Computed values

cubic SrTiO₃ (Pm3̄m), Ga_Ti defect, 1 in 8 | r2SCAN+rVV10 | substitution energy E_sub: 6.1 eV
RhCo (R3̄m), Ni_Co defect, 1 in 16 | DFT (PBEsol) (remark: doubtful) | total magnetization of the cell: 31.95 μ_B
SnPtS₂Se₂ (Pm), Pt_Se⁰ defect (next to 2 Pt and 1 Sn), 24-atom cell, from the pure elements | r2SCAN+rVV10 | E_f: 1.5 eV
Na3I2Br (P-6m2) | DFT (PBEsol) | average volume per atom: 31 Å³/atom
HfTiGe₂Si₂ (C2), (1 0 0) surface plane, 6.5 Å film | DFT (PBE) | electronic DOS in a window of about ±0.2 eV centered on the Fermi energy: 0.562 states/eV per atom
MgZnAl₄O₈ (F4̄3m) | mBJ | harmonic average of the effective mass of holes over crystal directions: 1.415 mₑ
B2 ScRu (Pm-3m), (110) surface, 4.5 Å film | PW91 | work function Φ: 3.9 eV
ordered Sb₂Se₁.₅Te₁.₅ (Cm) | rev-vdW-DF2 | average volume per atom: 30 Å³/atom
ZnSiCS (R3m), (112̄0) surface plane, 9.9 Å film | hybrid DFT (HSE06) | valence band maximum below the vacuum level: 5.5 eV
Mg₆As₂BiSb (Fmm2) | DFT (PBE) | cell length a: 8.846 Å | b lattice parameter: 9.359 Å | cell parameter along the c axis: 13.24 Å
Ba₂CuO₃ (Immm), (0 0 1) surface plane, 19.4 Å film | DFT (PBEsol) | surface energy: 0.4 J/m^2
ordered Sr₀.₅Ca₀.₅Mg₂ (P6₃mc) | DFT (PBE) | enthalpy of formation: -0.1 eV per atom
CoIr₂ (P3̄m1), (0001) surface plane, 6.4 Å film | RPBE | electronic DOS in a window of about ±0.2 eV centered on the Fermi energy: 1.558 states/eV per atom | spin polarization around the Fermi energy: 17.98 % | maximum site-projected spin moment: 1.873 μ_B
Mg2HgZn2Te5 (Cm), neutral Mg interstitial, 30-atom cell, from the pure elements | DFT (PBE) | E_f: 0.5 eV
AgP₂BiSe₆ (R3̄), Te_Se defect (1-fold site), 1 in 24 | r2SCAN+D3(BJ) | calculated max. energy gap near EF: 1.483 eV | calculated gap between the highest occupied and lowest unoccupied levels: 1.483 eV [observed: undoped AgP2BiSe6 (R-3): band gap = 1.4 eV (powder, 295 K, diffuse reflectance)]
ZrV₂N₃ (P3̄m1), (101̄0) surface plane, 5.2 Å film | DFT (PBEsol) | surface energy: 2.3 J/m^2
Ti₂ReB₂ (P4/mbm), Cr_Re defect, 1 in 6 | DFT (PBE) | electronic DOS in a window of about ±0.4 eV centered on the Fermi energy: 0.330 states/eV per atom
WRu (P6̄m2), W_Ru⁰ defect, 36-atom cell, Ru-rich | DFT (PBE) (remark: doubtful: it includes the strain energy of another functional's geometry) | E_f: 1.0 eV
Fe₂Ni₂AsP (R3̄m) | PW91 | calculated E_gap: 0.0 eV
Pd₄N (Pm3̄m) | DFT (PBE) | electronic DOS in a window of about ±0.4 eV centered on the Fermi energy: 1.021 states/eV per atom
FeOCl (Pmmn), two-dimensional (2D) nanosheet, 1 layer | LDA+U | maximum site-projected spin moment: 4.088 μ_B
VMoGe4 (P21/m), (100) surface, 6.3 Å film | DFT (PBEsol) | work function Φ: 4.7 eV
LiAgTa₂O₆ (R32) | MACE-MPA-0 (machine-learned potential) | elastic Debye temperature θD: 460.9 K
ordered TiSe₀.₅S₀.₅ (Imm2) | DFT (PBE) | average vF: 2.155 10⁵ m/s
Ga₃AlAs₃Sb (P3m1), (112̄0) surface plane, 8.3 Å film | DFT (PBE) | surface energy: 0.4 J/m^2
InGa₃Se₂S₂ (P3m1), Ge_Ga defect (next to 1 Ga and 3 S), 16.7% Ge | PBE+D3(BJ) | cell length a: 3.793 Å | cell parameter along the c axis: 15.78 Å | average distance from the dopant site to its 4 nearest neighbors: 2.419 Å | ΔV_atom/V_atom: 1.218 %
Cu2ScN2I (I-4m2), (100) surface, 8.1 Å film | DFT (PBE) | electronic DOS in a window of about ±0.2 eV centered on the Fermi energy: 0.452 states/eV per atom
Bi₂FeAlO₆ (R3), Ru_Fe defect, 1 in 4 | DFT (r2SCAN) (remark: not the ground state; doubtful: the moment doesn't fit the electron count, so bands are partly filled on this k-mesh) | total magnetization of the cell: 14.84 μ_B | maximum site-projected spin moment: 4.066 μ_B
CdSiS₃ (P3m1) | PBE+D3(BJ) | DOS at the Fermi level: 0.313 states/eV per atom
TiWNi₂ (P4/mmm), (1 1 0) surface plane, 7.5 Å film | DFT (PBE) | work function Φ: 3.6 eV
BSb, slab cut parallel to the (110) plane, about 8 Å thick, with P for the outermost Sb | DFT (PBE) | ⟨dNN⟩: 2.048 Å | distance between the outermost atomic planes: 4.920 Å | separation between a replacement atom and the closest atom in the rest of the thin film: 1.957 Å
HfSn₃Se₈ (P2/m), two-dimensional (2D) nanosheet, 1 layer | DFT (r2SCAN) | electron affinity (EA): 5.8 eV